When hole carriers in tetragonal AgIn₂AsTe₂ (I4̄m2, no. 119) is calculated with r2SCAN + SOC (remark: The undoped crystal's own electrons and holes change the coefficient by 10 μV/K or more up to 10¹⁹ per cm³ at 300 K, up to 10¹⁹ at 600 K and up to 10²⁰ at 900 K, and the second set's often at heavier doping and lower temperature too. Those values, of which some even have their sign reversed, hang on the gap, and on giving electrons and holes the same relaxation time. r2SCAN usually makes a gap too narrow. HSE06 gives these bands a gap of 0.34 eV), the 300 K Seebeck coefficient when doped to 1e+18 carriers per cubic centimeter is 52 uV/K, the 300 K Seebeck coefficient when doped to 1e+19 carriers per cubic centimeter is 198 uV/K, the 300 K Seebeck coefficient when doped to 1e+20 carriers per cubic centimeter is 110 uV/K and the 300 K Seebeck coefficient when doped to 1e+21 carriers per cubic centimeter is 54 uV/K.

We ran r2SCAN+rVV10 on orthorhombic Ba₅Ga₄Se₁₀ (Fmm2, no. 42) (remark: without LO-TO splitting) and found that its ω_max(Γ) is 315 cm^-1.

When orthorhombic Cs₃NbSe₄ (Pnma, no. 62) (300 K) is calculated with r2SCAN+rVV10, the κL is 0.24 W/(m·K), the kL (no isotope scattering) is 0.24 W/(m·K), the lattice contribution to the thermal conductivity with 100 nm grains is 0.23 W/(m·K), the lattice thermal diffusivity (D_lat) is 0.23 mm²/s, the constant-volume heat capacity is 1.03 MJ/(m³ K) and the heat-capacity-weighted relative anharmonic linewidth (% of phonon frequency) is 6.6.

When orthorhombic Ba₂ZnS₃ (Pnma, no. 62) (300 K) is calculated with r2SCAN+rVV10, the frequency at 50% cumulative lattice thermal conductivity for 100 nm grains is 46 cm^-1 and the frequency at 90% cumulative lattice thermal conductivity for 100 nm grains is 106 cm^-1.

When holes in Ba3AsN (C2/m) is calculated with HSE06 + SOC, the 600 K Seebeck coefficient when doped to 1e+18 carriers per cubic centimeter is 473 uV/K, the 600 K Seebeck coefficient when doped to 1e+19 carriers per cubic centimeter is 282 uV/K, the 600 K Seebeck coefficient when doped to 1e+20 carriers per cubic centimeter is 137 uV/K and the 600 K Seebeck coefficient when doped to 1e+21 carriers per cubic centimeter is 92 uV/K.

When tetragonal RbZn₄As₃ (P4/mmm, no. 123) is calculated with DFT-r2SCAN, the mean atomic volume is 22 Å^3/atom. In the lab, RbZn4As3 (P4/mmm) shows a volume of 22.52 Å³/atom (200 K, diffraction).

When xenotime ErPO₄ (600 K) is calculated with DFT-r2SCAN, the κL is 7.7 W/(m·K), the kL (no isotope scattering) is 7.7 W/(m·K), the lattice contribution to the thermal conductivity with 100 nm grains is 5.3 W/(m·K), the lattice thermal diffusivity (D_lat) is 2.5 mm²/s, the constant-volume heat capacity is 3.09 MJ/(m³ K) and the heat-capacity-weighted relative anharmonic linewidth (% of phonon frequency) is 2.3.

We ran DFT-r2SCAN on BaTa2O6 (C2/m) (at 600 K) and found that its κ-weighted median phonon group velocity for transport along the least conductive direction is 1.5 km/s and its median lifetime of heat-carrying phonons along the direction of lowest thermal conductivity is 6.8 ps.

We ran r2SCAN + SOC on α-Hg₂MoO₄ and found that its ratio of electrical conductivity to relaxation time along the highest-conductivity axis at 900 K without doping is 0.00015 ×10¹⁸ per Ω m s, its undoped σ/τ along the second-best conducting axis at 900 K is 0.00010 ×10¹⁸ per Ω m s and its relaxation-time-normalized conductivity at 900 K (undoped, third-highest principal value) is 5.5e-05 ×10¹⁸ per Ω m s.

When cubic Y₃InO (Pm3̄m, no. 221) is calculated with DFT-r2SCAN, the root-mean-square displacement of Y along one axis at 0 K is 0.040 Å, the root-mean-square displacement of In along one axis at 0 K is 0.039 Å and the root-mean-square displacement of O along one axis at 0 K is 0.058 Å.

We ran DFT-r2SCAN on orthorhombic Li₂Ge₄O₉ (Pca2₁, no. 29) and found that its calculated nonpolar reference bandgap is 3.69 eV.

We ran HSE06 + SOC on hole carriers in triclinic LiTaO₃ (P1̄, no. 2) and found that its 600 K Seebeck coefficient when doped to 1e+18 carriers per cubic centimeter is 787 uV/K, its 600 K Seebeck coefficient when doped to 1e+19 carriers per cubic centimeter is 589 uV/K, its 600 K Seebeck coefficient when doped to 1e+20 carriers per cubic centimeter is 391 uV/K and its 600 K Seebeck coefficient when doped to 1e+21 carriers per cubic centimeter is 198 uV/K.

We ran DFT-r2SCAN on orthorhombic TbBS₃ (Pna2₁, no. 33) (remark: signs depend on the cell's orientation) and found that its second-order nonlinear coefficient d32 is 17.4 pm/V, its second-order nonlinear coefficient d33 is -14.9 pm/V and its second-order nonlinear coefficient d31 is -4.77 pm/V.

When ThRh2 (P63/mmc) is calculated with DFT-r2SCAN, the plasma energy ħω_p is 2.5 eV, the rms Fermi velocity √⟨v_F²⟩ is 0.42 ×10⁶ m/s, the D(EF) including both spins is 0.25 per eV per atom, the electron–phonon coupling constant λ is 0.26, the electron-phonon coupling parameter for transport is 0.29 and the energy below which phonons contribute 50% of the transport coupling constant λtr is 9.0 meV.

When Tl3PO4 (P63) is calculated with DFT-r2SCAN, the largest thickness-shear coupling k² is 0.4 %, the maximum e31,f is 0.17 C/m² and the energy-harvesting figure of merit FOM_max is 0.25 GPa.

When FeAsSe (P21/c) (at 300 K) is calculated with DFT-r2SCAN, the κL is 25 W/(m·K), the kL (no isotope scattering) is 27 W/(m·K), the lattice contribution to the thermal conductivity with 100 nm grains is 14 W/(m·K), the lattice thermal diffusivity (D_lat) is 10 mm²/s, the constant-volume heat capacity is 2.38 MJ/(m³ K) and the heat-capacity-weighted relative anharmonic linewidth (% of phonon frequency) is 0.25.

When monoclinic GeSi₂O₆ (C2/c, no. 15) is calculated with DFT-r2SCAN, the vibrational free energy at 50 K is 96 meV/atom, the vibrational free energy at 100 K is 95 meV/atom, the vibrational free energy at 200 K is 87 meV/atom, the vibrational free energy at 298 K is 74 meV/atom, the vibrational free energy at 600 K is 3 meV/atom and the vibrational free energy at 1000 K is -141 meV/atom.

We ran DFT-r2SCAN on orthorhombic BaSrTa₂O₇ (Immm, no. 71) and found that its maximum polar LO phonon wavenumber is 865 cm^-1.

We ran r2SCAN+U on orthorhombic CaNi₂O₃(O₂) (Pmmn, no. 59) (300 K) and found that its frequency at 50% cumulative lattice thermal conductivity for 100 nm grains is 97 cm^-1 and its frequency at 90% cumulative lattice thermal conductivity for 100 nm grains is 263 cm^-1.

We ran DFT-r2SCAN on rhombohedral Ca₃Lu₄O₉ (R3, no. 146) and found that its pressure shift rate of the highest-frequency vibrational mode is 5.8 cm-1/GPa, its Grüneisen parameter γi of the highest-wavenumber mode is 1.15, its lowest mode gamma of vibrations at 50 cm-1 or higher is 1.03 and its bulk modulus is 134 GPa.

We ran r2SCAN+rVV10 on HfTiS4 (P2/m) and found that its largest phonon frequency in the Brillouin zone is 371 cm^-1, its highest zone-centre LO frequency is 364 cm^-1, its ⟨ωph⟩ is 222 cm^-1, its Debye temp. (from avg. phonon frequency) is 426 K, its largest phonon band gap is 0 cm^-1 and its phonon zero-point energy EZP is 41.3 meV/atom.

We ran r2SCAN+rVV10 and r2SCAN on orthorhombic Sr₃AsN (Pnma, no. 62) and found that its band center of the strongest IR absorption is 265 cm^-1, its infrared intensity IIR of the strongest IR-active phonon is 1071 km/mol, its total infrared intensity is 4077 km/mol and its maximum polar LO phonon wavenumber is 432 cm^-1.

When monoclinic VO₂ (C2/m, no. 12) (300 K) is calculated with r2SCAN+U, the κL is 20 W/(m·K), the kL (no isotope scattering) is 20 W/(m·K), the lattice contribution to the thermal conductivity with 100 nm grains is 13 W/(m·K), the lattice thermal diffusivity (D_lat) is 7.4 mm²/s, the constant-volume heat capacity is 2.71 MJ/(m³ K) and the heat-capacity-weighted relative anharmonic linewidth (% of phonon frequency) is 1.5. In experiments on VO2 (P21/c), the thermal conductivity is 3.5 W/(m K) (polycrystal, 99% dense, 295 K, laser flash).

We ran r2SCAN+rVV10 on orthorhombic InAsSe (Pnma, no. 62) (300 K) and found that its κ-weighted median phonon group velocity for transport along the least conductive direction is 1.1 km/s and its median lifetime of heat-carrying phonons along the direction of lowest thermal conductivity is 37 ps.

When trigonal Ba₃Te₂Se (P3̄m1, no. 164) (600 K) is calculated with r2SCAN+rVV10, the lattice thermal conductivity along the a axis within a single 100 nm grain is 1.9 W/(m·K), the intragrain lattice thermal conductivity along b for a grain size of 100 nm is 1.9 W/(m·K) and the lattice thermal conductivity along the c axis within a single 100 nm grain is 2.0 W/(m·K).

We ran DFT-r2SCAN on SrLaRu2Ge2 (P4mm) and found that its rms Fermi velocity √⟨v_F²⟩ is 0.28 ×10⁶ m/s, its electron–phonon coupling-weighted log-average phonon energy ħω_log is 13 meV, its coupling-weighted RMS phonon energy is 16 meV, its electron-phonon coupling constant λ times mean square phonon energy is 100 meV², its median phonon energy weighted by α²F(ω)/ω is 13 meV and its highest phonon energy ħω_max is 31 meV.

We ran r2SCAN+rVV10 on monoclinic NiBSe₃ (C2/m, no. 12) (600 K) and found that its median phonon mean free path for heat conduction is 94 nm, its κ-weighted median phonon speed is 3.1 km/s and its median τph (heat carriers) is 25 ps.

We ran DFT-HSE06 on orthorhombic Ca₂VO₄Cl (Pbcm, no. 57) and found that its electronic dielectric constant is 3.21, its refractive index is 1.79, its birefringence is 0.028, its R (below Eg) is 0.081 and its optical polarizability is 12.5 Å³ per formula unit.

When electrons in Pb2O(SeO4) (C2/m) is calculated with HSE06 + SOC, the 900 K Seebeck coefficient when doped to 1e+18 carriers per cubic centimeter is -613 uV/K, the 900 K Seebeck coefficient when doped to 1e+19 carriers per cubic centimeter is -415 uV/K, the 900 K Seebeck coefficient when doped to 1e+20 carriers per cubic centimeter is -223 uV/K and the 900 K Seebeck coefficient when doped to 1e+21 carriers per cubic centimeter is -73 uV/K.

We ran DFT-r2SCAN on rhombohedral GaAl₇O₁₂ (R3̄, no. 148) and found that its Ga-projected mean phonon frequency is 254 cm^-1, its Al-projected mean phonon frequency is 432 cm^-1 and its O-projected mean phonon frequency is 537 cm^-1.

When KNbS2 (P63/mmc) (at 600 K) is calculated with DFT-r2SCAN, the ω at 50% κph accumulation is 94 cm^-1 and the ω at 90% κph accumulation is 165 cm^-1.

When hexagonal Na₂Se₂ (P6₃/mmc, no. 194) is calculated with r2SCAN+rVV10, the Na c-axis RMS displacement at 298 K is 0.159 Å, the rms vibrational amplitude of sodium in a direction perpendicular to c at 298 K is 0.146 Å, the Se c-axis RMS displacement at 298 K is 0.125 Å and the rms vibrational amplitude of selenium in a direction perpendicular to c at 298 K is 0.139 Å.